Fe2Al3Si3 (P21/c): calculated and measured properties

Volume. Calculations give 12.99 Å³/atom with r²SCAN. In the lab it is 13.52 Å³/atom (294 K, diffraction).